DFT results

| Formula | Space group | Case | Theory | Remark | Result | measured |
|---|---|---|---|---|---|---|
| Fe4Co3Ni | Cmmm | +1.5% [010] uniaxial strain | r²SCAN | - | net moment 2.29 μB per atom | - |
| NbNiSi4 | F222 | pressurized to 2 GPa | PBE | - | lattice constant a 4.591 Å; lattice constant b 8.028 Å; lattice constant c 8.928 Å; density 5.328 g/cm³; mean distance to the nearest neighbour 2.591 Å; shortest distance from Si to its first shell of neighbours 2.584 Å | - |
| GeZrO3 | I4/m | - | r2SCAN+rVV10 | doubtful | hole mass (harmonic mean over directions) 1.923 m_e | - |
| KSc2AgO4 | C2/m | +1.5% [100] uniaxial strain | PBEsol | - | energy relative to the unstrained cell 0.119 meV/atom; uniaxial stress, positive in tension 0.358 GPa | - |
| Mg3Cu2O4Cl2 | I4/mmm | pressurized to 12 GPa | r²SCAN | - | volume 11.2 Å³ per atom | - |
| NbSiC2 | R3m | - | PBE | - | volume 12.4 Å³ per atom | - |
| TaRu2Ag | Fm-3m | - | RPBE | - | density of states within about 0.2 eV of the Fermi level 1.375 states/eV per atom; mean Fermi velocity 2.843 10⁵ m/s | - |
| AsI3 (arsenic triiodide) | - | two-dimensional (2D) nanosheet | PET-MAD-S 1.6 (machine-learned potential) | without LO-TO splitting | top optical phonon 199 cm⁻¹ | - |
| Na3NbO8 | I-42m | - | r2SCAN+D3(BJ) | doubtful | hole mass (harmonic mean over directions) 4.863 m_e | - |
| ordered Sn0.5Ge0.25Si0.25O2 | Pm | ε_biax = -1.5% in the (001) plane | PBEsol | - | lattice constant a 4.436 Å; lattice constant b 2.970 Å; lattice constant c 9.328 Å; density 6.299 g/cm³; mean distance to the nearest neighbour 1.897 Å; shortest distance from O to its first shell of neighbours 1.764 Å | - |
| rutile germanium dioxide | - | shear strain of +4.5% between the [110] and [001] directions | GW (G0W0 from PBEsol) | - | computed band gap 3.08 eV | unstrained GeO2 (rutile, P42/mnm): band gap 4.68 eV |
| YInN2 | Cm | ε_biax = +3.6% in the (010) plane | PBEsol | - | mean electron mass 0.14 electron masses | - |
| Ge2BiSb3Te8 | Pm | -2.4% biaxial strain in the (001) plane | rev-vdW-DF2 | - | longest distance from Te to its first shell of neighbours 3.251 Å; strain normal to the (001) plane 2.847 % | - |
| In2GeSiO7 | Cm | -1.5% uniaxial strain along [100] | PBE0@PBE | - | computed smallest direct gap 5.099 eV | - |
| PdNiPt2O6 | Cmmm | - | PBE+U | - | volume 11.4 Å³ per atom | - |
| MgZnO2 | Cmmm | -0.8% biaxial strain in the (001) plane | vdW-DF-cx+U | - | energy relative to the unstrained cell 0.719 meV/atom; mean in-plane stress, positive in tension -0.971 GPa | - |
| tetragonal potassium bifluoride | - | +1.5% [110] uniaxial strain, lateral dimensions fixed | PBEsol | without LO-TO splitting | top optical phonon 1638 cm⁻¹ | unstrained KHF2 (I4/mcm): highest zone-centre phonon 1450 cm⁻¹ (infrared absorption between 90 and 293 K) |
| LiBiTe2 | R3m | - | PET-MAD-S 1.6 (machine-learned potential) | - | energy of formation -0.45 eV per atom | - |
| ordered Hf0.5Ti0.5Se1.5Te0.5 | P21/m | - | SevenNet-0 (machine-learned potential) | doubtful: it includes the strain energy of another functional's geometry | energy of formation -1.09 eV per atom | - |
| BC8 silicon | - | - | WC | doubtful: it includes the strain energy of another functional's geometry | energy relative to the diamond structure 124.2 meV/atom | - |
| Zr3Ge3N8 | R3 | - | PET-OMat-S+D3(BJ) (machine-learned potential) | - | energy of formation -0.76 eV per atom | - |
| PtCdAl2 | P-3m1 | - | PET-OMAD-S (machine-learned potential) | without LO-TO splitting | top optical phonon 331 cm⁻¹ | - |
| InTe (indium monotelluride) | P-6m2 | - | PBE+D3(BJ) | - | lowest optical phonon at the zone centre (negative if imaginary) 17.17 cm⁻¹ | - |
| Zr3NbN4 | Cmmm | +3.38% shear strain between [001] and [010] | PBEsol | without LO-TO splitting | top optical phonon 541 cm⁻¹ | - |
| LaNi2SnGe | I4mm | - | PBE | - | volume 19.4 Å³ per atom | - |
| ordered Hf0.25Zr0.75O2 | Pmm2 | ε_biax = +1.6% in the (100) plane | PBE | - | computed band gap 4.18 eV | - |
| AuAgPb3 | C2 | -4.5% [001] uniaxial strain | r²SCAN | - | longest distance from Pb to its first shell of neighbours 3.780 Å; mean transverse strain 2.822 % | - |
| Sr2PbO4 | Pbam | +0.75% uniaxial strain along [100] | PBEsol | - | energy relative to the unstrained cell 0.340 meV/atom; uniaxial stress, positive in tension 1.076 GPa | - |
| CaCN2 | R-3m | +0.5% biaxial strain in the (0001) plane | PBEsol | without LO-TO splitting | top optical phonon 2070 cm⁻¹ | unstrained CaCN2 (R-3m): highest zone-centre phonon 2031 cm⁻¹ (powder, IR absorption) |
| SnSSe | - | sheet, +0.75% uniaxial strain in its plane, at right angles to a shortest lattice vector | MS2 | - | mean electron mass 0.37 electron masses | - |
| FeSb2 (iron diantimonide) | Pnnm | -2.25% biaxial strain in (010), no Poisson relaxation | PBEsol | - | energy relative to the unstrained cell 19.50 meV/atom; mean in-plane stress, positive in tension -7.609 GPa | - |
| Zn2SeTe | R3m | -3% biaxial strain in the (0001) plane | PET-MAD-S 1.6 (machine-learned potential) | - | volume 24.5 Å³ per atom | - |